Calculated properties

silver tetrabromomercurate (Ag2HgBr4) (I-4, tetragonal); HSEsol; E_f: -0.50 eV atom⁻¹
Fe4NiP (P4/mcc, tetragonal); r²SCAN; volume per atom: 11.7 Å³ per atom
Cu3SnI6 (P312, trigonal); HSE06; calculated E_gap: 0.13 eV
MgBeF4 (Cmcm); r2SCAN0; calculated E_gap: 11.13 eV
NaLa(CO3)2 (Pmc21); r²SCAN; crystal density: 3.91 g/cm3; E_coh per atom: 6.04 eV atom⁻¹
KPd2As2 (I4/mmm, tetragonal); r²SCAN; volume per atom: 22.5 Å³ per atom
PbLuCuS3 (Cmcm), gap: HSE06, wavelength: 589, thickness: 500; r2SCAN+rVV10 with independent particles and HSE06's gap; spread of the absorption onset energy E_onset between polarisations: 0.25 eV; α(589 nm): 0.00 per μm; theoretical maximum solar cell efficiency for a film 500 nm thick: 7.1 %; IPA optical dielectric constant: 8.34
lanthanum niobate (LaNbO4) (I41/amd, tetragonal); r2SCAN+rVV10; volume per atom: 16.4 Å³ per atom [expt.: LaNbO4 (C2/c): volume = 13.95 Å³/atom (diffraction)]
LiErS2 (R-3m); rev-vdW-DF2; volume per atom: 19.7 Å³ per atom
CdVO3 (Pnma, orthorhombic); r2SCAN+U; volume per atom: 13.4 Å³ per atom [expt.: volume = 13.39 Å³/atom (diffraction)]
KNbO3 (Pm-3m); r²SCAN; crystal density: 4.68 g/cm3; decomposition energy (negative if stable): 9 meV per atom; E_coh per atom: 5.93 eV atom⁻¹ [expt.: density = 4.634 g/cm³ (cubic perovskite, calculated from crystal structure)]
Ti3RhN (Cmcm, orthorhombic); PBEsol; net spin moment: 0.00 μB/atom
Cs3Au3Sb2 (I-43m, cubic); HSE06; calculated smallest direct band-gap energy E_g,dir: 0.88 eV
TaFeCoGe (F-43m, cubic); r²SCAN; net spin moment: 0.50 μB/atom
Ba3TiTc2O9 (Amm2, orthorhombic); r2SCAN+U; calculated E_gap: 1.35 eV
NaNbV2O8 (C2/m, monoclinic); r2SCAN+rVV10; shear modulus μ: 29 GPa; Young's modulus E: 71 GPa
pyrochlore lutetium stannate; an optimally tuned hybrid with spin-orbit coupling; calculated E_gap: 5.22 eV
Sm5MgBi3 (P63/mcm); r²SCAN; crystal density: 8.90 g/cm3; decomposition energy (negative if stable): 90 meV per atom; electronic density of states at the Fermi level N(E_F): 0.95 per eV per atom
LiIr (P-6m2, hexagonal), (0001) surface plane; PBE; WF: 2.08 eV
Pd4Bi (I4/m); PBE; volume per atom: 17.2 Å³ per atom
MnZrSe3 (Fddd, orthorhombic); r²SCAN; maximum magnetic moment on an individual atom: 4.34 μB; saturation magnetization: 0.00 T; E(lowest non-FM order) − E(FM): -38 meV per magnetic atom
Na2CoP (P4/nmm, tetragonal); r²SCAN; net spin moment: 0.00 μB/atom
KLiWCl6 (Pmmm, orthorhombic); r2SCAN+U; volume per atom: 28.0 Å³ per atom
Zr6Ti7B16 (R-3m); r²SCAN; volume per atom: 11.2 Å³ per atom